Simulation summary

With LDA, we obtain for a neutral S_Mo center (next to 3 S and 3 Se) in Mo₂SSe₃ [P3m1] (24-atom cell) (remark: doubtful: the moment doesn't fit the electron count, so bands are partly filled on this k-mesh) a net spin moment of the cell of 0.653 μB and a largest spin moment on one atom of 0.112 μB.
With GGA-PBEsol, we obtain for a neutral Va_C center in CGeSiSn [P6₃mc] (32-atom cell, from the pure elements) a formation energy of -0.3 eV.
With AM05, we obtain for zinc-blende AlAs a calculated band gap of 1.5 eV. As measured, it has a band gap of 2.15 eV (zinc blende, 300 K, indirect).
With GGA-PBEsol, we obtain for a neutral N vacancy in zinc-blende GaN [F-43m] (32-atom cell, N-rich) a formation energy of 3.9 eV.
Calculations on GaInS₃ [R3c] with PBE+D3(BJ) yield a volume of 20 Å³ per atom.
Calculations on the (101) surface of RhPb2 [I4/mcm] (11.0 Å film) with GGA-PBEsol yield a density of states within about 0.2 eV of the Fermi level of 0.627 states/eV per atom.
Calculations on a neutral Va_Al center (next to 4 As) in AlAsInSb [P3m1] (36-atom cell) with GGA-PBEsol (remark: doubtful: the moment doesn't fit the electron count, so bands are partly filled on this k-mesh) yield a calculated gap between filled and empty levels of 0.000 eV.
With revPBE, we obtain for MnS [I-4m2] a largest spin moment on one atom of 4.374 μB. When MnS (Fm-3m) is measured, the ordered moment is 4.54 μB (powder, for Mn, 4.2 K, neutron diffraction).
Calculations on a S_Te center in Br₂Hg₃Te₂ [I2₁3] (1 in 8) with GGA-PBEsol yield a lattice constant a of 9.578 Å, a mean distance from the doped site to its 3 nearest neighbours of 2.435 Å and a change in volume per atom of -1.246 %.
Calculations on the (11-20) surface of PdNi2 [P-3m1] (6.6 Å film) with revPBE yield a work function of 4.4 eV.
Calculations on an atomically thin sheet of GeP₂Si [Cm] (2 layers) with HSE06@PBE (remark: doubtful) yield an ionization potential of 5.2 eV.
Calculations on PbSe₅Sn₄ (110) [I4/mmm] (12.0 Å film) with r²SCAN yield a mean distance to the nearest neighbour of 2.772 Å, a distance between the film's outermost nuclei of 9.154 Å and a shortest distance between two atoms of 2.740 Å.
Calculations on Mn₂Sb [P4/nmm] with MACE-MPA-0 (machine-learned potential) (remark: not the ground state) yield a volume of 17 Å³ per atom. Experiment gives it a volume of 18.17 Å³/atom (diffraction).
Calculations on Cd4ZnTe5 [R3m] with r²SCAN yield a volume of 34 Å³ per atom.
With MACE-MPA-0 (machine-learned potential), we obtain for Ru₃Sb (111) [Pm3̄m] (4.5 Å film) a surface energy of 1.3 J/m².
With PET-OMat-S (machine-learned potential), we obtain for In2GaSb3 [P3m1] a shear modulus (Hill average) of 18.81 GPa, a Young's modulus (Hill average) of 48.36 GPa, an elastic constant C11 of 66.29 GPa, an elastic constant C12 of 25.63 GPa, an elastic constant C13 of 19.92 GPa and an elastic constant C33 of 74.39 GPa.
Calculations on ZrIn2N3 [Immm] with GGA-PBE yield a mean distance from In to its 6 nearest neighbours of 2.428 Å.
With PBE+SOC, we obtain for AlGa₂P₃ (112̄0) [P3m1] (7.7 Å film) an ionization potential of 5.5 eV.
With LDA, we obtain for HfN₂Ti (110) [P4/mmm] (8.7 Å film) a density of states within about 0.2 eV of the Fermi level of 0.450 states/eV per atom.
Calculations on chalcopyrite AlCuSe₂ (110) [I4̄2d] (8.0 Å film) with GGA-PBE yield a surface energy of 0.4 J/m².
With r²SCAN, we obtain for Nb [Im-3m] a density of states within about 0.4 eV of the Fermi level of 1.355 states/eV per atom.
Calculations on a sheet of SnGeSSe [P21/m] (2 layers) with PBE0@PBE yield a calculated band gap of 1.9 eV.
Calculations on Al₂CO (100) [Ima2] (7.9 Å film) with GGA-PBE yield a mean distance to the nearest neighbour of 1.884 Å, a distance between the film's outermost nuclei of 6.821 Å and a shortest distance between two atoms of 1.807 Å.
Calculations on an atomically thin sheet of CdI2-type Br₂Fe (1 layer) with GGA-PBE yield a net magnetic moment of 1.3 μB per atom.